* Ni3Pd2Co2 (Cm, no. 8): r²SCAN V/N 12.0 Å3/atom
* P2-NaCoO2 (P63/mmc): r²SCAN V/N 9.3 Å3/atom
* Al5NAs2Sb2 (R3m): N12 V/N 22.0 Å3/atom
* ZnCd2S2Te (P3m1, no. 156), -1.5% uniaxial strain along [1-100]: r²SCAN V/N 26.3 Å3/atom
* C4H10N2O4 (P2_12_12_1, no. 19): r2SCAN+D3(BJ)-ATM V/N 7.8 Å3/atom [measured: volume = 8.11 Å³/atom (diffraction)]
* SnCdPb2Te4 (R3m, no. 160): PET-OMAD-S (machine-learned potential) V/N 31.1 Å3/atom
* Ga2Mg2S5 (P-3m1, no. 164), +1% biaxial strain in the (0001) plane: BEEF-vdW V/N 21.5 Å3/atom
* MoReTe4 (P-6m2), at 4 GPa: r2SCAN+rVV10 V/N 23.9 Å3/atom